PBEsol predicts that substitutional bismuth on the tin site in HfSnO4 in Cmmm (1-in-4 doping, with +3% equibiaxial strain parallel to (001), a {001} plane of the underlying tetragonal lattice) has a unit-cell parameter a of 6.977 Å, a unit cell dimension b of 7.029 Å, a c of 3.191 Å, an average distance from the dopant site to its 6 nearest neighbors of 2.229 Å and a per-atom volume change ΔV/V0 of 1.653 %.
PET-OMat-S (machine-learned potential) predicts that TaVN2 in P-6 has an elastic stiffness coefficient c44 of 175.4 GPa.
PBE0@PBE gives ordered Ga0.6Al0.4As(100) surface in Imm2 (4.1 Å thick film) a calculated bandgap of 3.07 eV. Experimentally, Ga0.6Al0.4As (alloy, F-43m) has a band gap of 1.92 eV (film, 296 K, band-edge photoluminescence peak energy, composition by AES).
LDA gives ZrSnS4(110) surface in Imma (7.6 Å thick film) a CBM depth below vacuum of 5.45 eV.
r2SCAN predicts that alpha-quartz SiO2(0001) surface (10.9 Å thick film) has an ionization potential of 8.69 eV. In experiments on SiO2 (amorphous), the ionisation energy is 9.4 eV.
r2SCAN predicts that NiMn in R-3m (remark: doubtful) has a density of electronic states g(E) within roughly 0.2 eV on either side of the Fermi level of 1.535 states/eV per atom and a Fermi velocity averaged over the Fermi surface of 2.967 10⁵ m/s.
PBEsol predicts that a neutral silver-site vacancy (4-fold site) in LiAg3O2 in Ibam (24 atoms per supercell) has a calculated max. energy gap near EF of 1.090 eV and a calculated energy separation between the highest filled and lowest empty states of 0.000 eV.
r2SCAN gives substitutional bismuth on the titanium site in TiHfCN in I-4m2 (1 out of 8) a density of electronic states g(E) within roughly 0.4 eV on either side of the Fermi level of 0.260 states/eV per atom.
PBEsol gives In8Al4P10SbAs in Cm a calculated density of 4.336 g/cm³, a mean nearest-neighbour distance of 2.457 Å, a unit-cell parameter a of 14.25 Å, a unit cell dimension b of 8.204 Å, a c of 12.31 Å and an interaxial angle β in the conventional cell of 125.3 degrees.
HSE06 gives defect chalcopyrite CdAl2Te4 in I-4 a calculated max. energy gap near EF of 2.418 eV and a calculated energy separation between the highest filled and lowest empty states of 2.418 eV.
r2SCAN gives the (11-20) surface of NbP in P-6m2 (4.9 Å film) a mean nearest-neighbour distance of 2.500 Å, a film thickness (nucleus to nucleus) of 3.619 Å and a closest atom–atom distance of 2.481 Å.
r2SCAN gives zinc-blende Sn0.5Ge0.5(110) surface (H-terminated 6.5 Å slab) an ionization potential of 4.75 eV.
LDA gives rock-salt ZrN in Fm-3m a density of electronic states g(E) within roughly 0.4 eV on either side of the Fermi level of 0.334 states/eV per atom, an isotropic shear modulus μ (Hill approximation) of 167.2 GPa, a VRH Young's modulus of 419.1 GPa, an elastic stiffness coefficient c11 of 628.9 GPa, an elastic stiffness coefficient c12 of 110.1 GPa and an elastic stiffness coefficient c44 of 123.7 GPa. Experiment gives ZrN (Fm-3m) a shear modulus of 153 GPa (rock salt, average shear modulus), a Young's modulus of 500 GPa (cubic), a C11 of 471 GPa (295 K, neutron scattering), a C12 of 88 GPa (rock salt) and a C44 of 138 GPa (295 K, neutron scattering).
PBEsol predicts that GaB3N2P2 in Cm has a V/N of 11.0 Å^3/atom.
LDA predicts that a nanosheet of ordered FeS0.5Se0.5 in P4mm (2 ML) (remark: doubtful) has a work function Φ of 4.18 eV.
PBEsol gives the (11-20) surface of Y2In in P63/mmc (5.3 Å film) a work function Φ of 3.32 eV.
LDA predicts that the (111) surface of fluorite-type CoSi2 in Fm-3m (15.3 Å film) has a density of electronic states g(E) within roughly 0.2 eV on either side of the Fermi level of 0.472 states/eV per atom.
rev-vdW-DF2 predicts that ordered W0.5Mo0.5Te2 in P2_1/m has a density of electronic states g(E) within roughly 0.4 eV on either side of the Fermi level of 0.316 states/eV per atom.
PBEsol predicts that CsRb3Au7Sn2 in R3m has a V/N of 30.0 Å^3/atom.
PET-MAD-S 1.6 (machine-learned potential) predicts that Mg2Cu in Fddd has a V/N of 17.7 Å^3/atom. In experiments on it, the volume is 18.22 Å³/atom (diffraction).
PBEsol predicts that a neutral hafnium-site vacancy in HfTaNbC3 in P3m1 (24 atoms per supercell) has a density of electronic states g(E) within roughly 0.4 eV on either side of the Fermi level of 0.279 states/eV per atom.
rSCAN gives fluorite-type PtAl2(110) surface (8.4 Å thick film) a work function Φ of 4.60 eV.
PBE+D3(BJ) predicts that a sheet of Hf2ZrS3Se3 in Cm (1 layer) has a CBM depth below vacuum of 5.10 eV.
PBE+D3 gives Ba4SrAl9 in R3m a calculated bandgap of 0.00 eV.
PBE predicts that PtPdSi2(100) surface in Pmn2_1 (3.6 Å thick film) (remark: doubtful: it includes the strain energy of another functional's geometry) has a specific surface energy of 1.16 J/m².
r2SCAN+rVV10 gives a neutral H interstitial in Sn3SiC4 in P-43m (32-atom cell, from the pure elements) (remark: doubtful: it includes the strain energy of another functional's geometry) a formation enthalpy of 2.45 eV.
r2SCAN predicts that substitutional thallium on the mercury site (next to 4 Se) in Hg2Zn4Se5Te in P3m1 (with 25% thallium) (remark: doubtful: the moment doesn't fit the electron count, so bands are partly filled on this k-mesh) has a total spin moment per cell of 0.838 μB and a maximum atom-resolved spin moment of 0.201 μB.
PET-OMat-S (machine-learned potential) predicts that a neutral Si vacancy (site 1 of 2) in GeSi5N8 in I-4 (28-atom cell, from the pure elements) has a formation enthalpy of 10.10 eV.
PBE+D3(BJ) predicts that SnPt2S3Se3 in Cm has an average layer spacing d_avg of 5.246 Å.
HSE06@PBE predicts that γ-Y2Si2O7(010) surface (10.8 Å thick film) has a calculated Eg^dir of 5.840 eV.
MACE-MPA-0 (machine-learned potential) gives a neutral molybdenum-site vacancy in Ti2Mo2CN in I-4m2 (pure-element reservoirs, 30-atom supercell) a formation enthalpy of 2.40 eV.
PBEsol predicts that a sheet of Zr4S4TeSe3 has an ionization potential of 5.39 eV.